Calculated properties

Formula, Space group, Case, Functional, Remark, Result, experimental value
Sn3PtS8, P-3m1, -, r²SCAN+D3(BJ), -, density 5.121 g/cm³; mean distance to the nearest neighbour 2.521 Å; lattice constant a 3.627 Å; mean distance from the Sn site to its 6 nearest neighbours 2.560 Å, -
D019 MoCo3, -, -, DFT (PBEsol), -, magnetic moment 0.2 μB/atom, -
Ca2AuP, R3m, -, LC-ωPBE+SOC, -, bulk modulus 38 GPa, -
Cu4Ag2Al9, C2/m, -0.75% axial strain in the [010] direction, DFT (PBEsol), -, calculated band gap 0.0 eV, -
LiS8, Cm, at a pressure of 1.5 GPa, HSE06 hybrid DFT, -, density of states within about 0.2 eV of the Fermi level 0.138 states/eV per atom, -
Sc6Ni2Ga3Sn, I4mm, -, HSE06 hybrid DFT, -, calculated band gap 0.0 eV, -
NdBiO2Te, P2_1/m, -, MACE-MPA-0 (machine-learned potential), without LO-TO splitting, highest zone-center phonon 423 cm-1, -
MnFe6Ge, P-6m2, -, r2SCAN meta-GGA, -, formation energy 0.1 eV/atom, -
YRu3B2, P6/mmm, -, HSE12s, -, density of states within about 0.2 eV of the Fermi level 0.498 states/eV per atom, -
cubic antiperovskite Sr3SiO, Pm-3m, -, HSE06 hybrid DFT, -, calculated band gap 0.3 eV, "Sr3SiO (Pnma): optical gap = 0.84 eV (from a Tauc plot for a direct gap, at room temperature, by diffuse reflectance, on a pressed powder)"
SrAl2ZrO6, P4/mmm, -, mBJ, -, calculated smallest direct gap 3.198 eV, -
pyrochlore Bi2Sn2O7, Fd-3m, "+2% biaxial strain in the (110) plane, other dimensions held", DFT (PBEsol), -, electron effective mass 0.38 m_e, -